revTPSS run on Ga2TeSe (P63mc), sheet, 3 layers finished: calculated energy band gap = 0.80 eV [experiment: GaTe0.5Se0.5 (alloy, monoclinic, C2/m): band gap 1.8 eV (nanostructure, photoluminescence)]
RPBE run on ZrTiSi4 (Amm2), (010) surface, 9.0 Å film finished: calculated energy band gap = 0.00 eV
HSE06 hybrid DFT run on Al2CTe (R3m), (11-20) surface, 5.4 Å film (remark: doubtful: the step to a band edge, which was taken from another method's bands, may not hold here) finished: calculated energy band gap = 0.80 eV
GGA-PBE run on ZrO2, (100)-oriented film, roughly 9 Å in thickness, outermost Zr sites occupied by Sn finished: calculated energy band gap = 0.57 eV
GGA-PBEsol run on WZ InP (10-10) surface, 3.6 Å thick finished: calculated energy band gap = 1.84 eV [experiment: InP (P63mc): band gap 1.42 eV (nanostructure, 300 K, photoluminescence)]
GGA-PBEsol run on NaIn (Fd-3m) finished: calculated energy band gap = 0.00 eV
GGA-PBEsol run on ordered In0.4Ga0.4Al0.2P (010) surface (Imm2), 4.0 Å thick finished: calculated energy band gap = 1.60 eV
GGA-PBE run on RhCuAl4 (100) surface (I422), 11.9 Å thick finished: calculated energy band gap = 0.00 eV
GGA-PBEsol run on Na2VBiO6 (R3) finished: calculated energy band gap = 1.10 eV
optB86b-vdW run on ordered W0.5Mo0.5Se1.5Te0.25S0.25, nanosheet finished: calculated energy band gap = 1.41 eV
GGA-PBEsol run on InGaBP3 (P3m1) finished: calculated energy band gap = 0.21 eV
HSE06@PBE run on HfSeS (P3m1), sheet, 2 layers finished: calculated energy band gap = 1.47 eV
r2SCAN meta-GGA run on TiRuNiAl (110) surface (P4mm), 8.6 Å thick finished: calculated energy band gap = 0.00 eV
HSE06 hybrid DFT run on ordered Sn0.5Si0.5O2 (Cmmm) finished: calculated energy band gap = 3.98 eV
HSE06 hybrid DFT run on LaSc4InN6 (C2/m) finished: calculated energy band gap = 1.88 eV
PBE0@PBE run on α-GeSe (Pnma) finished: calculated energy band gap = 1.82 eV [experiment: band gap 1.08 eV (powder, optical reflectance)]
HSE06@PBE run on scheelite-type NaReO4 (001) surface, 8.7 Å thick finished: calculated energy band gap = 5.23 eV
HSE06 hybrid DFT run on ScAlIn2O6 (R3) finished: calculated energy band gap = 4.37 eV
GGA-PBE run on L21 Co2ZnGe (110) surface, 4.0 Å thick finished: calculated energy band gap = 0.00 eV
rev-vdW-DF2 run on LuTlPI (R3m) finished: calculated energy band gap = 1.61 eV
HSE06 hybrid DFT run on AlBN2 (11-20) surface (P3m1), 4.3 Å thick finished: calculated energy band gap = 3.09 eV
HSE06@PBE run on ilmenite MgSnO3 finished: calculated energy band gap = 4.38 eV [experiment: MgSnO3 (phase not stated): optical gap 3.38 eV (film, direct allowed, spray-deposited from 1:1 Mg:Sn solution, annealed at 500 C, Tauc plot)]
r2SCAN meta-GGA run on Li9Bi2Sb (001) surface (Immm), 7.0 Å thick finished: calculated energy band gap = 0.86 eV
GGA-PBE run on alpha-Ga2O3 (0001) surface, 6.8 Å thick finished: calculated energy band gap = 2.84 eV [experiment: bulk Ga2O3 (α, corundum, R-3c): band gap 5.1 eV]